Compound & Case & observed & Theory & Result \\
\hline
CaF2-type nickel disilicide & (110)-oriented surface, slab thickness = 9.6 Å & NiSi2 (Fm-3m): work function 5.03 eV & revPBE & electron work function 4.6 eV \\
1T-platinum disulfide & I-on-S substitution, site fraction 1/18 & undoped PtS2 (P-3m1): band gap 0.7 eV (powder, quoted from Hulliger) & rev-vdW-DF2 & calculated largest energy gap near the Fermi level 0.307 eV; calculated energy separation between the highest filled and lowest empty states 0.000 eV \\